| Crystal | Space group | System | experiment | Functional | Unit-cell edge length a [angstrom] | Lattice constant b [angstrom] | Cell length c [angstrom] | Calculated density [g cm⁻³] | Average nearest-neighbour interatomic distance [angstrom] | Distance from arsenic to the closest atom in its first coordination shell [angstrom] |
|---|---|---|---|---|---|---|---|---|---|---|
| Ga2BaAs2 | P2_1/c, no. 14 | (001) plane strained biaxially by -1.2% | Ga2BaAs2 (P21/c): a = 7.495 Å (single crystal, single-crystal X-ray diffraction, on the paper's own axes); unstrained Ga2BaAs2 (phase not stated): density = 5.53 g/cm³ (200 K, calculated from X-ray cell) | DFT-PBE | 7.534 | 10.00 | 7.780 | 5.344 | 2.694 | 2.546 |